Computed values

manganese tin selenide (Mn3Sn2Se2) in R-3m, in the unit cell of Mn3Sn2S2 / PBEsol+DMFT / largest screened d-shell local moment in the paramagnetic phase 2.088 Bohr magnetons / largest instantaneous d-shell moment m_inst 2.673 Bohr magnetons
Ni-Fe-Co compound Ni3Fe2Co2 in Imm2 / PET-OMat-S (machine-learned potential) / bulk modulus K 173 GPa
C4H4N2O3 in P-1, P = 6 GPa / rVV10 / volume per atom 7.5 A^3/atom [experiment: C4H4N2O3 (P-1) at ambient pressure: volume = 9.08 Å³/atom (150 K, diffraction)]
BaSnF6 in Fm-3m / HSE06 hybrid DFT / volume per atom 23.7 A^3/atom
PbBa2Br3I3 in P3 / PET-OMAD-S (machine-learned potential) / modulus of rigidity (Hill average) 12.79 GPa / isotropic Young's modulus in the Voigt–Reuss–Hill (VRH) scheme 33.55 GPa / highest phonon frequency at q = 0 for the cell used in the calculation 125.0 cm^-1 / energy relative to the ordered P-62m structure -3.972 meV/atom / polycrystalline Poisson's ratio ν (Hill average) 0.311 / polycrystalline longitudinal sound velocity 2.797 km/s
Ti2NbSn in Cmcm / MACE-MPA-0 (machine-learned potential) / bulk modulus K 132 GPa
BN in Fmm2, +4.5% shear strain between [100] and [010] / rev-vdW-DF2 / computed Eg 3.33 eV [experiment: unstrained BN (hexagonal, P63/mmc): band gap = 6.4 eV (approximate)]
hafnium iridium vanadium oxide (HfIr2VO8) in C222 / SCAN (remark: doubtful: it includes the strain energy of another functional's geometry) / ΔHf -1.88 eV/atom
Zr-Rh-Al compound ZrRhAl5 in P4/mmm, (100) plane strained biaxially by -0.8% / r2SCAN meta-GGA / volume per atom 16.6 A^3/atom
C26H8Br2F14N2O4 in P-1 / optB88-vdW (remark: doubtful: it includes the strain energy of another functional's geometry) / ΔHf -0.71 eV/atom
Ru-Ir-Co compound Ru2Ir9Co in P4/mmm, P = 4.5 GPa / DFT-LDA / computed Eg 0.00 eV
Co-Pd compound CoPd5 in Amm2 / DFT (PBEsol) / density of states within about 0.2 eV of the Fermi energy 1.400 states/eV per atom / spin polarisation near the Fermi level -63.84 % / largest single-site spin moment (m_max) 2.185 Bohr magnetons
Pt-Co-Pd compound PtCo4Pd in P3m1, in the unit cell of FeCo4Pd / DFT (PBEsol) / density of states within about 0.2 eV of the Fermi energy 0.787 states/eV per atom / spin polarisation near the Fermi level -52.98 % / largest single-site spin moment (m_max) 1.724 Bohr magnetons
CsCl-type LaSb in Pm-3m / RPA@r2SCAN / ΔHf -1.04 eV/atom [experiment: LaSb (Fm-3m): formation enthalpy = -261.1 kJ/mol, or -1.353 eV/atom (300 K, direct-reaction isoperibol calorimetry)]
Ba-Rh-Pb compound BaRh3Pb2 in P6/mmm / r2SCAN+SOC / density of states within about 0.2 eV of the Fermi energy 0.404 states/eV per atom
Ba2ZnB2O6 in R-3m / GW (G0W0@PBE) / computed lowest direct bandgap 5.723 eV
Fr3KBr4 in Cmmm / HSE06 hybrid DFT / ΔHf -1.88 eV/atom
Ga3Au3Se4Te2, two-dimensional (2D) nanosheet / DFT (PBEsol) / density of states within about 0.2 eV of the Fermi energy 0.252 states/eV per atom
RbCs3OI2 in Immm / DSH / computed lowest direct bandgap 3.827 eV
C4H10Cl2N10Zn in C2/c, P = 8 GPa / r2SCAN+rVV10 / computed Eg 4.64 eV
zirconium sulfide (Zr5S8) in R-3m / DFT (PBEsol) / computed Eg 0.00 eV
W-Ag-Ni compound WAg2Ni2 in C2/m / r2SCAN meta-GGA / mean Ag-site bond distance (CN = 12) 2.781 Å
Mn-Pd-Au compound MnPd6Au2 in C2/m / DFT (PBEsol) / magnetization M 0.55 μB per atom
Ti-Pt compound Ti2Pt3 in Cmcm / EAM (force field) / bulk modulus K 190 GPa